Calculated properties

Task: estimate the HSE06 hybrid DFT result for CaGa2O(BO3)2 (R32).
Answer: ΔE_f -2.45 eV/atom

Q: What does r2SCAN meta-GGA give for ErIrPb (P-62m) (remark: 4f moments left out)?
A: The magnetization M is 0.00 Bohr magnetons per atom.

Task: estimate the r2SCAN meta-GGA result for the (012) surface plane of nickel palladium germanide (Ni₃PdGe₄) (P2₁/m) (remark: on (012), O next to Ge, H to Ni and Pd).
Answer: E_ads(dissociated H₂O, adjacent fragments, r2SCAN) -0.37 eV

Q: What does r2SCAN+rVV10 give for the (311) surface of SrTi(PO4)2 (C2/c)?
A: The semilocal EA is 5.01 eV and the semilocal ionisation potential IP = E_vac − E_V is 8.25 eV.

Q: What does r2SCAN meta-GGA give for magnesium titanium nitride (MgTi₃N₄) (I4/mmm)?
A: The ΔE_f is -1.77 eV/atom.

Q: What does HSE06 hybrid DFT give for VCaSiO₅ (P2₁/c)?
A: The theoretical band gap is 2.89 eV.

Q: What does r2SCAN meta-GGA give for yttrium gallium oxide (Y₃GaO₆) (Cmc2₁)?
A: The theoretical smallest valence-to-conduction band separation at the same k-point is 4.55 eV.
In the lab, Y3GaO6 (Cmc21) shows a band gap of 5.49 eV (powder, UV-visible absorption).

Task: estimate the r2SCAN meta-GGA result for intermetallic LiNi₃Ga₄(011̄8) (R3̄m) (no spin).
Answer: work function Φ 4.05 eV

Task: estimate the r2SCAN+rVV10 result for Sr2AgZn7 (Amm2).
Answer: mass per unit volume 6.12 g cm⁻³, energy relative to competing phases 38 meV/atom, atomisation energy per atom 2.09 eV/atom and N(E_F) 0.60 per eV per atom

Q: What does r2SCAN meta-GGA give for the (001) surface plane of titanium tantalum carbide (TiTaC) (C2/m)?
A: The surface energy per unit area is 2.36 J/m².

Task: estimate the r2SCAN+rVV10 result for intermetallic Hf₂In(310) (I4/mcm).
Answer: work function Φ 3.79 eV

Q: What does r2SCAN+U (on a learned potential's structures, which DFT didn't relax again where its forces were small, with any size correction from that potential's own relaxations) give for strontium vanadium oxide (Sr₂V₃O₉) (Cc)?
A: The interstitial H migration barrier along the lowest-energy path is 0.624 eV.

Task: estimate the r2SCAN meta-GGA result for F in an interstitial position (Fᵢ) in Zr₇O₈N₄ (P1).
Answer: interstitial fluorine binding energy 1.95 eV, change in cell volume induced by one extra fluorine atom 4.4 Å3 and change in total cell magnetisation on addition of one fluorine atom 1 μB

Q: What does r2SCAN meta-GGA give for the (10-12) surface of CdTi4N3 (P63/mmc)?
A: The work function Φ is 3.34 eV.

Task: estimate the r2SCAN+rVV10 result for the (211) surface of beta-brass (CuZn) (Pm-3m).
Answer: surface energy per unit area 1.70 J/m²

Task: estimate the a hydrogen-like model (on r2SCAN+rVV10's band mass) result for interstitial Na in Sb3AsTe6 (P21/m) (remark: a hydrogen-like estimate).
Answer: donor ionisation energy (E_C − E_D) 0.00 eV and ionization energy of the deepest defect level, measured from the nearer band edge 0.00 eV

Task: estimate the r2SCAN meta-GGA result for zirconium iron silicide (Zr₃Fe₂Si₃) (Cmcm) (remark: the magnetic order is undecided).
Answer: maximum local magnetic moment 2.05 μB, J_s 0.00 T, unsigned degree of spin polarisation at E_F 0.00 % and energy of the lowest non-ferromagnetic order relative to the ferromagnetic state -2 meV per magnetic atom

Q: What does r2SCAN+U give for Ni34Mn3O40 (I4/mmm)?
A: The shear elastic modulus is 100 GPa and the Young's modulus is 256 GPa.

Task: estimate the a search for hops corrected in HSE06 (with a learned potential, which alone relaxed some or all structures) result for KTaO3 (Pm-3m).
Answer: HSE06 migration barrier of interstitial Cu along the lowest-energy path 1.332 eV

Q: What does r2SCAN meta-GGA give for yttrium tantalum ruthenium boride (Y₂TaRu₅B₂) (P4/mbm)?
A: The B_0 is 218 GPa.

Task: estimate the r2SCAN meta-GGA result for copper tantalum oxide (CuTaO₃) (C2/m).
Answer: shear elastic modulus 32 GPa and Young's modulus 81 GPa

Task: estimate the r2SCANh result for Sn₄Ga₈Mg₃PbN₁₆ (I4̄m2).
Answer: ΔE_f -0.37 eV/atom

Q: What does r2SCAN+rVV10 give for Y₂GeSe₄ (Fd3̄m)?
A: The mass per unit volume is 4.68 g cm⁻³, the energy relative to competing phases is 91 meV/atom and the atomisation energy per atom is 4.90 eV/atom.

Task: estimate the r2SCAN meta-GGA result for Sr2CuSi3 (Fmmm).
Answer: B_0 67 GPa